Computed values

formula, space group, method, remark, V/N [Å3/atom], measured
SrMn2As2, P-3m1, SevenNet-0 (machine-learned potential), not the ground state, 21.0, -
K5Sr2As3, No. 139, PET-OMat-S+D3(BJ) (machine-learned potential), -, 34.8, -
ordered Al0.75In0.25, No. 221, TPSS, -, 18.6, -
Cs9K3In2As6, No. 6, DFT-PBE, -, 41.8, -
Fe, No. 225, DFT (LDA), doubtful, 9.6, volume = 11.58 Å³/atom (diffraction)
TiAlC2, No. 166, PET-OMAD-S (machine-learned potential), -, 9.8, -
ordered Al0.5Ga0.5N, No. 31, PET-OMat-S (machine-learned potential), -, 11.2, -
Nb2O5, No. 59, MACE-MPA-0 (machine-learned potential), -, 14.7, Nb2O5 (C2/c): volume = 11.91 Å³/atom (diffraction)
Zr4CN3, No. 65, DFT-PBE, -, 12.4, -
Na3Ba2SrP3, No. 38, DFT-PBEsol, -, 26.6, -
CdZn2S3, No. 119, MACE-MPA-0 (machine-learned potential), -, 22.1, -
AlGa2As3, No. 119, PBE+D3, -, 23.3, -
ordered In0.8Al0.2Sb, No. 8, DFT-PBE, -, 35.3, -
ordered Mg0.2Zn0.8O, No. 8, SevenNet-l3i5 (machine-learned potential), -, 12.4, -
InAlO3, C2/m, SevenNet-0+D3(BJ) (machine-learned potential), -, 12.0, -
Ge2N2O, No. 36, DFT-PBEsol, -, 13.8, volume = 13.68 Å³/atom (diffraction)